Simulation summary

Cd2ZnSeTe2 (I-4m2), +3.6% shear strain between [001] and [100] | DFT (LDA) (remark: without LO-TO splitting) | highest-frequency Γ mode without LO–TO splitting: 191 cm-1
Cu2InGaSe4 (I-4) | HISS | calculated energy band gap: 1.52 eV
Na4BaP2 (R-3m) | PET-OMat-S+D3(BJ) (machine-learned potential) | formation energy from the elements: -0.56 eV/atom
In8N5P3 (P3m1) | DFT-PBEsol (remark: without LO-TO splitting) | highest-frequency Γ mode without LO–TO splitting: 528 cm-1
Y3Ag3ZrTe8 (R-3m) | PET-OMAD-S (machine-learned potential) (remark: without LO-TO splitting) | highest-frequency Γ mode without LO–TO splitting: 183 cm-1
HgCd3Te4 (Amm2), on the lattice of HgZn3Te4 | DFT-HSE06 (remark: without LO-TO splitting) | highest-frequency Γ mode without LO–TO splitting: 191 cm-1
Cu3SbSe4 (P-43m) | DFT-r2SCAN | calculated energy band gap: 0.00 eV [experiment: Cu3SbSe4 (I-42m): band gap = 0.31 eV]
AgCuIn2Te4 (I-42m), +1% biaxial strain in the (001) plane | DFT-HSE06 | mean atomic volume: 32.5 A^3/atom
CuAg2Al (I4/mmm), on the lattice of CuAg2In | DFT-r2SCAN (remark: without LO-TO splitting) | highest-frequency Γ mode without LO–TO splitting: 185 cm-1
Sr2YLaIr (P4/mmm) | PET-MAD-S 1.6 (machine-learned potential) (remark: without LO-TO splitting) | highest-frequency Γ mode without LO–TO splitting: 162 cm-1
NaRa2O6Br (Fm-3m), -1.5% biaxial strain in the (001) plane | DFT-HSE06 | D_calc: 7.569 g/cc | average nearest-neighbour interatomic distance: 2.063 angstrom | minimum distance from O to its nearest neighbors: 1.776 angstrom | longest O–X distance (X = first-shell neighbor): 1.786 angstrom
YZr2Ni (P4mm) | MACE-MPA-0 (machine-learned potential) | mean atomic volume: 21.7 A^3/atom
BeCdSe2 (P-4m2) | DFT-r2SCAN | calculated lowest direct band-gap energy E_dir: 2.039 eV
Ba3Sc4O9 (R-3) | SOGGA (remark: doubtful: the cell's symmetry or starting geometry may have kept it from a lower structure) | electron effective mass: 1.66 m0
Cs2NaCdF6 (Fm-3m), +3.6% biaxial strain in the (001) plane | DFT-HSE06 | calculated energy band gap: 0.00 eV
MgRuIrSn (F-43m) | DFT-HSE06 | mean atomic volume: 15.4 A^3/atom